Computed values

## HfTiO4 [P-42_1m, no. 113], O_i^{0}, 24-atom supercell, referenced to the pure elements
MACE-MPA-0 (machine-learned potential) results
defect formation energy: 1.38 eV

## (001)-oriented B1 CaSe surface, 14.9 Å thin film
RPBE results
conduction band minimum below the vacuum level: 2.15 eV
expt.: CaSe (Fm-3m): electron affinity 2.32 eV (temperature dependence of conductivity and thermionic emission)

## La2ScAlO6 [I4/m, no. 87]
PBE0 results
calculated bandgap: 5.68 eV

## (11-20)-oriented AuInTe2 surface [P3m1, no. 156], 9.1 Å thin film
PBEsol results
mean distance to the closest neighbouring atom: 2.727 Å
film thickness (nucleus to nucleus): 7.931 Å
separation of the closest pair of atoms: 2.636 Å

## (11-20)-oriented WC-type NbN surface, 7.4 Å thin film
PBE results
workfunction: 4.07 eV
expt.: NbN (phase not stated): work function 3.92 eV

## MoSeTe [P6_3mc, no. 186], isolated sheet, 4-layer
rVV10 results
cleaving energy: 0.55 J m⁻²

## (11-20)-oriented ZnCd2Se2Te surface [P3m1, no. 156], 4.4 Å thin film
r²SCAN results
IP: 5.87 eV

## VTaO4 [Cmmm], (100) surface, 13.1 Å film
PBEsol results
mean distance to the closest neighbouring atom: 1.913 Å
film thickness (nucleus to nucleus): 12.42 Å
separation of the closest pair of atoms: 1.785 Å